- Mn3Sn intermetallic (P6_3/mmc), (0001) surface, thickness t = 4.2 Å: DFT (LDA) net magnetic moment 2.44 μB/atom
- vanadium niobium oxide (VNbO4) (I-4m2): DFT-PBEsol net magnetic moment 0.30 μB/atom
- Mn2BiAs (P-6m2), (11-20) surface, 7.6 Å film: DFT-PBEsol net magnetic moment 1.54 μB/atom
- Co (Fm-3m): DFT-PBE net magnetic moment 1.66 μB/atom; vs experimental value: net moment = 1.75 μB/atom (extrapolated to 0 K, by extrapolation from cubic alloys)
- molybdenum tin sulfide (MoSn2S6) (C2/m): r²SCAN+rVV10 net magnetic moment 0.17 μB/atom
- Fe3NiB2 (Fmm2), (110) surface, 3.5 Å film: DFT-PBE net magnetic moment 1.09 μB/atom
- Fe2Co intermetallic (Fmmm), (0 1 0) surface, thickness t = 9.9 Å: AM05 net magnetic moment 2.30 μB/atom
- nickel (Fm-3m), (1 1 0) surface, thickness t = 11.2 Å: DFT-PBEsol net magnetic moment 0.68 μB/atom